First-principles data

| Crystal | Space group | System | Functional | Remark | Theoretical E$_{g}$^dir [eV] | lab value |
|---|---|---|---|---|---|---|
| KLaHfTiO6 | Pmm2 | +2.4% biaxial strain in the (100) plane, other dimensions held | PBEsol | - | 2.752 | - |
| Cs$_{2}$PNO$_{6}$ | Pm | (100) plane strained biaxially by -1% | PBE0@PBE | - | 5.895 | - |
| Pb2WO5 | C2/m | - | HSE06@PBE | - | 4.352 | Pb2WO5 (C2/c): band gap 3.4 eV (powder, UV/Vis reflectance edge) |
| Sc2YN3 | Immm | - | PBE | doubtful: the gap is so narrow that the bands may be crossed or inverted | 0.579 | - |
| ScGa$_{3}$O$_{6}$ | R$\bar{3}$ | fixed ScIn$_{3}$O$_{6}$ cell | LDA | - | 1.894 | - |
| BeZnS$_{2}$ | P3m1 | (0001) plane strained biaxially by +3% | GW (G0W0@PBE) | - | 4.347 | - |
| ordered Sn$_{1.5}$Ge$_{1.5}$N$_{4}$ | Pm | (001) plane strained biaxially by -2.25% | HSE06@PBE | - | 1.911 | - |
| Pb$_{4}$Sn$_{3}$Te$_{7}$ | C2/m | uniaxial strain ε = +2% along [100] | HSE06@PBE | - | 0.639 | - |
| ordered GeS$_{0.25}$Se$_{0.5}$Te$_{0.25}$ | Pm | +4.5% [001] uniaxial strain, lateral dimensions fixed | HSE06 | - | 1.156 | - |
| Ga$_{2}$BAs$_{3}$ | P3m1 | +2% equibiaxial strain in (0001), other strain components zero | HSE06 | - | 0.417 | - |
| SnSSe | - | sheet | r2SCAN | - | 1.358 | - |
| ordered Hf$_{0.5}$Zr$_{0.5}$O$_{2}$ | P$\bar{4}$m2 | - | PBE | - | 4.337 | - |
| ordered In$_{0.5}$Ga$_{0.5}$P$_{0.5}$As$_{0.5}$ | R3m | - | HSE06 | - | 1.184 | - |
| Ba$_{2}$Zr$_{2}$Ti$_{3}$O$_{12}$ | R$\bar{3}$ | uniaxial strain ε = +3% along [11$\bar{2}$0] | PBEsol | - | 2.896 | - |
| Ag$_{2}$S | Pn$\bar{3}$m | - | WC | - | 1.703 | Ag2S (P21/c): band gap 0.9 eV (300 K) |
| α-B | - | uniaxial strain ε = +0.75% along [1$\bar{1}$00] | GLLB-SC | - | 2.531 | B (amorphous): smallest direct gap 2.08 eV (298 K, onset of direct absorption, tentative assignment, 0.37 um film, optical absorption) |